Calculated properties

PBE+U run on monoclinic CuMn2As2O8 (space group P2_1/c) finished: magnetic moment = 0.7 Bohr magnetons per atom
WC run on orthorhombic CuAgS (space group Pnma), +0.5% uniaxial strain along [010] finished: harmonic mean of the directional hole effective masses = 0.543 m₀
GGA-PBE run on fluorite-type BaF2, +1.6% uniaxial strain along [111] finished: calculated density = 4.766 g/cm^3, longest center-to-vertex distance in the Ba coordination polyhedron = 2.733 Å, average lateral strain = -0.483 % [lab value: unstrained BaF2 (Fm-3m): density = 4.88 g/cm³ (single crystal)]
PET-OMat-S (machine-learned potential) run on cubic SnSrO3 finished: G_Hill = 86.63 GPa, VRH-averaged elastic modulus E = 216.0 GPa, elastic tensor component C11 = 274.2 GPa, elastic tensor component C12 = 76.18 GPa, elastic tensor component C44 = 79.24 GPa, Poisson's ratio νH in the Hill approximation = 0.247
r²SCAN run on La2ScAlO6 (space group P4/mmm) finished: harmonic mean of the directional hole effective masses = 0.767 m₀
LAK run on fcc Ag, at 3 GPa finished: average volume per atom = 19 Å3/atom [lab value: Ag (Fm-3m) at ambient pressure: volume = 17.06 Å³/atom (diffraction)]
GGA-PBEsol run on orthorhombic Ti2ZrHfSe8 (space group Pmm2), -2% biaxial strain in the (001) plane finished: lattice parameter a = 5.067 Å, lattice constant b = 5.069 Å, lattice parameter c = 10.63 Å, calculated density = 6.067 g/cm^3, mean NN distance = 2.522 Å, minimum first-shell distance around Se = 2.491 Å
HSE06@PBE run on monoclinic GeSi3O8 (space group C2), -1% biaxial strain in the (100) plane finished: calculated minimum direct energy gap = 6.938 eV
BLYP run on Pt3Ag (space group Pm-3m) finished: average volume per atom = 17 Å3/atom [lab value: volume = 14.83 Å³/atom (diffraction)]
WC run on MnP-type PtSi finished: density of states within about 0.4 eV of the Fermi energy = 0.255 states/eV per atom
MACE-MPA-0 (machine-learned potential) run on orthorhombic Pt2VSi3 (space group Pmc2_1) finished: lowest optical-branch frequency at the BZ center (negative for an imaginary mode) = 49.45 cm⁻¹
optB88-vdW run on OsSi (space group Pm-3m), +3% shear strain between [110] and [001] finished: elastic strain energy = 2.934 meV per atom, shearing stress (τ) = 2.497 GPa